Within HSE06+D3(BJ), Ta₂Hf₂S₅Se₃ (P3m1, trigonal) (P = 1.5 GPa) is found to have a theoretical Eg of 0.00 eV.
Al₂Ga₂AgCu₃Te₈ (C2, monoclinic) (under biaxial strain of +0.8% in the (001) plane) was studied in r2SCAN meta-GGA, where its theoretical Eg equals 0.37 eV.
Within HSEsol, Au₂Ag₂Pt (Cm, monoclinic) is found to have a theoretical Eg of 0.00 eV.
CuAu-ordered GaP₀.₅As₀.₅ (under biaxial strain of +2% in the (001) plane) was studied in HSE06@PBE, where its theoretical Eg equals 1.61 eV. In experiments on unstrained GaP0.5As0.5 (alloy, F-43m), the band gap is 2.0 eV (300 K).
Within DFT (PBEsol), Zn₂Ag₂Sr₃P₄ (P3̄m1, trigonal) (+2.4% biaxial strain in (101̄0), no Poisson relaxation) is found to have a theoretical Eg of 0.00 eV.
TaZrSTe₃ (P3m1, trigonal) (under biaxial strain of +3% in the (0001) plane) was studied in rVV10, where its theoretical Eg equals 0.00 eV.
Mg₄KPAs₂ (P4/mmm, tetragonal) (P = 4 GPa) was studied in GW (G0W0 from r2SCAN), where its theoretical Eg equals 1.80 eV.
MoCuO₄ (Cmcm, orthorhombic) (under uniaxial strain of +2.4% in the [100] direction) was studied in r2SCAN meta-GGA, where its theoretical Eg equals 0.66 eV.
Within DFT-LDA, Sn₂Cu₅Au (Pmm2, orthorhombic) is found to have a theoretical Eg of 0.00 eV.
rock salt CoO (Fm3̄m, cubic) was studied in HSE06 hybrid DFT (remark: not the ground state; doubtful: the run may have ended in a false, metastable or unconverged electronic or spin state), where its theoretical Eg equals 0.00 eV.
ZnPt₅Fe₂ (I4/mmm, tetragonal) (NSP calculation) was studied in HSE06 hybrid DFT, where its theoretical Eg equals 0.00 eV.
Co₅Ir (P6̄2m, hexagonal) (sheared by +1.2% between the [11̄00] and [0001] axes) was studied in HSE06 hybrid DFT (remark: doubtful: the cell isn't fully relaxed), where its theoretical Eg equals 0.00 eV.
CrSn₂Te₂F₂ (P4̄m2, tetragonal) (+4.5% biaxial strain in (001), no Poisson relaxation) was studied in DFT (PBEsol) (remark: not the ground state), where its theoretical Eg equals 0.00 eV.
Within LAK, TaHf₅ (P6̄2m, hexagonal) is found to have a theoretical Eg of 0.00 eV.
Within PBEsol+SOC, AlY (Cmcm, orthorhombic) is found to have a theoretical Eg of 0.00 eV.
Within HSE06 hybrid DFT, Sn₂ZnNiU₂ (P6̄m2, hexagonal) is found to have a theoretical Eg of 0.00 eV.
Within HSE06 hybrid DFT, Al₃Pt₂SrBa (Cm, monoclinic) is found to have a theoretical Eg of 0.00 eV.
NiMnSeS₃ (Cm, monoclinic) was studied in rev-vdW-DF2, where its theoretical Eg equals 0.00 eV.
Within HSE06 hybrid DFT, NiRh₂Ru₇ (P3m1, trigonal) (under biaxial strain of -3% in the (0001) plane) is found to have a theoretical Eg of 0.00 eV.
Within rev-vdW-DF2, Fr3CuAg2Sb2 (C2/m) is found to have a theoretical Eg of 1.12 eV.
Within DFT-LDA, CdSnO2 (Pmn21) (+0.75% uniaxial strain along [010]) is found to have a theoretical Eg of 0.00 eV.
Within DFT-LDA, Cs2HI (P4/mbm) is found to have a theoretical Eg of 2.60 eV.
CdSe (R3̄m, rhombohedral) was studied in B3LYP, where its theoretical Eg equals 1.88 eV. Measurements on CdSe (hexagonal) find a band gap of 1.75 eV (direct, A valence band).
C₁₀HgMn₂O₁₀ (P1̄, triclinic) was studied in DFT-LDA, where its theoretical Eg equals 2.90 eV.
Within DFT (PBEsol), ordered PdSi₀.₂₅Ge₀.₇₅ (Pmm2, orthorhombic) is found to have a theoretical Eg of 0.00 eV.
CdAg₂STe (P3m1, trigonal) was studied in HSE06 hybrid DFT, where its theoretical Eg equals 0.60 eV.
ZnMgSr₄Sb₄ (Cm, monoclinic) (under biaxial strain of +1.5% in the (001) plane) was studied in HSE06 hybrid DFT, where its theoretical Eg equals 1.09 eV.
Ni₂ZrMg (P4/mmm, tetragonal) (P4/mmm-ordered, unlike-pair fraction 33%) was studied in PBEsol+DMFT, where its theoretical Eg equals 0.00 eV.
α-CsReO4 (I41/amd) (at 6 GPa) was studied in r2SCAN0, where its theoretical Eg equals 6.73 eV.
CS₁₄ (R3̄m, rhombohedral) (P = 4.5 GPa) was studied in r2SCAN0, where its theoretical Eg equals 4.11 eV.
Within AM05, Li2MoO4 (Fd-3m) is found to have a theoretical Eg of 4.03 eV.
Sr₆SiGeO₂ (P4/mmm, tetragonal) was studied in HSE06 hybrid DFT, where its theoretical Eg equals 0.26 eV.